DFT results

crystal	symmetry	case	functional	remark	result	measured
SnAl$_{2}$O$_{4}$ (tin aluminum oxide)	Ama2	-	DD-RSH-CAM	-	computed width of the largest electronic gap close to E$_{F}$ 5.872 eV; computed HOMO-LUMO energy gap ΔE$_{HL}$ 5.872 eV	-
tetragonal Ba$_{2}$YTaO$_{6}$	-	Hf substituting for Y, site fraction 1/4	hybrid DFT (HSE06)	-	computed width of the largest electronic gap close to E$_{F}$ 4.717 eV; computed HOMO-LUMO energy gap ΔE$_{HL}$ 0.000 eV	undoped Ba2YTaO6 (Fm-3m): band gap = 4.6 eV (powder, diffuse reflectance)
FrNbOBr$_{4}$	C2	neutral vacant Fr site, 35-atom supercell	hybrid DFT (HSE06)	-	computed width of the largest electronic gap close to E$_{F}$ 1.637 eV; computed HOMO-LUMO energy gap ΔE$_{HL}$ 1.127 eV; total spin magnetic moment of the cell 1 μ_B; maximum spin magnetic moment on a single atom 0.454 μ_B	-
SrW$_{2}$O$_{6}$ (strontium tungsten oxide)	C2/m	-	DFT (r2SCAN)	doubtful	computed width of the largest electronic gap close to E$_{F}$ 1.782 eV	-
Ba$_{4}$N$_{2}$FBr	R$\bar{3}$m	O substituting for N, site fraction 1/8	DFT (r2SCAN)	-	computed width of the largest electronic gap close to E$_{F}$ 1.112 eV; computed HOMO-LUMO energy gap ΔE$_{HL}$ 0.000 eV	-
GeGa$_{4}$Se$_{7}$	Pc	As substituting for Se (site 2 of 7), site fraction 1/28	DFT-LDA	-	computed width of the largest electronic gap close to E$_{F}$ 1.086 eV; computed HOMO-LUMO energy gap ΔE$_{HL}$ 0.210 eV	-
stannite Cu2HgSnTe4	-	-	hybrid DFT (HSE06)	-	computed width of the largest electronic gap close to E$_{F}$ 0.349 eV; computed HOMO-LUMO energy gap ΔE$_{HL}$ 0.349 eV	-
MgZn$_{5}$S$_{4}$Se$_{2}$	Cm	In substituting for Zn (site 4 of 5), site fraction 1/10	mBJ	-	computed width of the largest electronic gap close to E$_{F}$ 2.392 eV; computed HOMO-LUMO energy gap ΔE$_{HL}$ 0.000 eV	-
K2B2S7	P-1	Sr substituting for K, 1 in 8	DD-r2SCANH	-	computed width of the largest electronic gap close to E$_{F}$ 2.743 eV; computed HOMO-LUMO energy gap ΔE$_{HL}$ 2.743 eV; total spin magnetic moment of the cell 1 μ_B; maximum spin magnetic moment on a single atom 0.263 μ_B	-
Mg3Ni5O8	R-3m	-	r2SCAN+rVV10	not the ground state	computed width of the largest electronic gap close to E$_{F}$ 1.234 eV; computed HOMO-LUMO energy gap ΔE$_{HL}$ 1.234 eV	-
SiC	-	P substituting for Si in a sheet, with 6.25% phosphorus	hybrid DFT (HSE06)	-	computed width of the largest electronic gap close to E$_{F}$ 2.149 eV; computed HOMO-LUMO energy gap ΔE$_{HL}$ 0.890 eV; total spin magnetic moment of the cell 1 μ_B; maximum spin magnetic moment on a single atom 0.158 μ_B	-
Ca$_{2}$SbAt	R$\bar{3}$m	S substituting for At, site fraction 1/7	DFT (r2SCAN)	-	computed width of the largest electronic gap close to E$_{F}$ 1.311 eV; computed HOMO-LUMO energy gap ΔE$_{HL}$ 0.000 eV	-